First-principles data

[PET-OMat-S (machine-learned potential)] C40 TaGe2: lowest zone-centre optic mode frequency (negative when imaginary) = 83.57 cm^-1
[LDA] WNbSi4 (F222, no. 22): DOS within ~0.2 eV of E_F = 0.441 states/eV per atom
[GFN1-xTB (tight binding)] ordered InP0.375As0.625 (Pm, no. 6) (remark: without LO-TO splitting): highest Γ-point phonon frequency = 338 cm^-1
[r²SCAN+SOC] Sn4Ni3 (C2/m, no. 12), +1% uniaxial strain along [010]: atomic volume = 17.8 Å3/atom; vs observed: unstrained Sn4Ni3 (C2/m): volume = 17.86 Å³/atom (diffraction)
[PBE] NiCoFe (P2/m, no. 10), +1.6% uniaxial strain along [001]: cell length a = 4.345 Å, b-axis length = 2.494 Å, c-axis lattice parameter = 6.240 Å, density = 8.520 g/cm³, average nearest-neighbor distance = 2.494 Å, shortest Fe–X distance (X in the first shell) = 2.494 Å
[LDA] Hf2PbBaO6 (P4/mmm, no. 123), -1% biaxial strain in the (001) plane: ΔE vs. the undeformed cell = 3.979 meV atom⁻¹, half-trace of the in-plane stress tensor (compression negative) = -4.585 GPa
[r2SCAN] Mg2STe (P4/mmm), at 4 GPa: atomic volume = 20.9 Å3/atom
[PBE] MnAs (P63/mmc, no. 194): net spin moment = 1.32 μB per atom; vs observed: saturation moment per atom = 1.7 μB (NiAs type, extrapolated to 0 K, magnetization)